Simulation summary

La2 O13 Th5 (R-3m); r2SCAN meta-GGA; ΔEf: -4.07 eV atom⁻¹
O1 P1 Y1 Zn1 (R-3m); DFT (PBE); ΔEf: -1.89 eV atom⁻¹
LaLuF6 (Pmn21); r2SCAN meta-GGA; ΔEf: -4.42 eV atom⁻¹
KCd(CO3)F (P-6c2); HSE06 hybrid DFT; ΔEf: -1.84 eV atom⁻¹
As2 Hg1 (P-3m1); r²SCAN+D4; ΔEf: 0.02 eV atom⁻¹
Cr1 Cs2 Se2 (Immm); r2SCAN meta-GGA; ΔEf: -1.12 eV atom⁻¹
Ca2 Fe1 O6 Tc1 (P2_1/c); r2SCAN meta-GGA; ΔEf: -2.36 eV atom⁻¹
As2 Li1 Lu1 Mg1 (P3m1); r2SCAN meta-GGA; ΔEf: -1.17 eV atom⁻¹
Li2Sr4Mg6N7 (P-3m1); r²SCAN+rVV10; ΔEf: -0.76 eV atom⁻¹
Mn4 Sn1 Te5 (I4/mmm); r²SCAN+rVV10; ΔEf: -0.45 eV atom⁻¹
OsPtBe2 (Fm-3m); DFT (PBE); ΔEf: -0.34 eV atom⁻¹
Fe1 O6 P2 (I4_122); r²SCAN+U; ΔEf: -2.21 eV atom⁻¹
Cr2Ru2C (P-3m1); DFT (PBE); ΔEf: -0.03 eV atom⁻¹
F4 Pb1 Pd1 (I4/mcm); r²SCAN+rVV10; ΔEf: -2.01 eV atom⁻¹
yavapaiite (KFe(SO4)2); r2SCAN meta-GGA; ΔEf: -1.70 eV atom⁻¹; vs lab value: formation enthalpy = -2042 kJ/mol, or -1.764 eV/atom (powder, 298 K, high-temperature oxide melt drop solution calorimetry)
antiperovskite Fe3SnN; DFT (PBE); ΔEf: 0.00 eV atom⁻¹
CsPd2AuSe4 (Cmmm); HSEsol; ΔEf: -0.60 eV atom⁻¹
Cl6 Cr1 K1 Mn1 (R3); DFT (PBE); ΔEf: -1.27 eV atom⁻¹
F6 Fe1 K1 Zn1 (Imma); r²SCAN+U; ΔEf: -2.73 eV atom⁻¹
Be2 F6 Mo1 (Amm2); r²SCAN+U; ΔEf: -3.04 eV atom⁻¹
Ag2 Cs2 Hf1 S4 (C222); r²SCAN+rVV10; ΔEf: -1.23 eV atom⁻¹
Al1 F6 K1 Li2 (P6_3/m); r2SCAN meta-GGA; ΔEf: -3.46 eV atom⁻¹
Sc3CoAl3Si2 (P-62m); r2SCAN meta-GGA; ΔEf: -0.74 eV atom⁻¹
Ba2 Cr1 Cu1 O6 (P2); r²SCAN+U; ΔEf: -2.13 eV atom⁻¹